First-principles data

Calculations on C10HgMn2O10 (space group P-1) with rVV10 yield a lowest optical phonon at the zone centre (negative if imaginary) of 45.92 cm⁻¹.
In experiments on unstrained LaPd2Al2 (tetragonal CaBe2Ge2 type, P4/nmm), a = 4.439, c = 9.915 Å (powder X-ray diffraction). With DFT-PBEsol, we obtain for LaPd2Al2 (space group P4/nmm) (+1.5% biaxial strain in the (001) plane) a lattice constant a of 4.454 Å, a lattice constant c of 9.782 Å, a density of 6.943 g/cm³, a mean distance to the nearest neighbour of 2.656 Å, a shortest distance from Al to its first shell of neighbours of 2.470 Å and a longest distance from Al to its first shell of neighbours of 2.546 Å.
Calculations on BaSrMgGa2Bi4 (space group Cm) with mBEEF (remark: doubtful: it includes the strain energy of another functional's geometry) yield a formation energy of -0.51 eV per atom.
With rev-vdW-DF2, we obtain for TiPtO4 (space group C2/m) a formation energy of -1.77 eV per atom.
Calculations on TiO3 (space group Cmcm) with r²SCAN+D3(BJ) yield a density of 3.890 g/cm³, a mean distance to the nearest neighbour of 1.734 Å, a lattice constant a of 3.923 Å, a lattice constant b of 14.19 Å, a lattice constant c of 2.941 Å and a mean distance from the O site to its first shell of neighbours of 1.857 Å.
With DFT-r2SCAN, we obtain for CrPt6Cu (space group Fm-3m) (6 GPa) a density of states within about 0.2 eV of the Fermi level of 1.116 states/eV per atom, a spin polarisation near the Fermi level of 10.73 % and a largest spin moment on one atom of 2.854 μB.
Calculations on TaCl3Br (space group C2/m) with evGW0@r²SCAN yield a calculated smallest direct gap of 2.942 eV.
With DFT-r2SCAN, we obtain for MnNiGe (space group P63/mmc) (remark: doubtful) a formation energy of -0.30 eV per atom.
Calculations on C7H5P (space group Pc) with HISS yield a calculated band gap of 4.00 eV.
Calculations on WCr4 (space group I4/m) with DFT-r2SCAN yield a lattice constant a of 6.497 Å, a lattice constant c of 2.910 Å, a density of 10.59 g/cm³ and a mean distance to the nearest neighbour of 2.486 Å.
With SCAN, we obtain for In3PAsSb (space group Pm) a reflectance at 589 nm of 39.86 %, a refractive index at 589 nm of 3.961, a refractive index at 193 nm of 1.016 and an extinction coefficient at 193 nm of 2.299.
With LAK, we obtain for ZrVW (space group Imma) (remark: doubtful: it includes the strain energy of another functional's geometry) a formation energy of -0.03 eV per atom.
With vdW-DF2, we obtain for CuPN2 (space group I-42d) an elastic constant C33 of 291.1 GPa, an elastic constant C44 of 125.3 GPa, a Poisson's ratio (Hill average) of 0.273, a longitudinal speed of sound in a polycrystal of 7.777 km/s, a transverse speed of sound in a polycrystal of 4.345 km/s and an elastic Debye temperature of 661.2 K.
With DFT-r2SCAN, we obtain for TiMoGe (space group Pnma) (under uniaxial strain of +1% in the [010] direction) a longest distance from Ge to its first shell of neighbours of 2.822 Å and a mean transverse strain of -0.315 %.
With HISS, we obtain for C6H5ClN2 (space group P-1) (remark: doubtful) a mean electron effective mass of 5.44 electron masses.
With DFT-PBEsol, we obtain for LuGa2Al4P7 (space group Imm2) (2 GPa) a mean electron effective mass of 2.15 electron masses.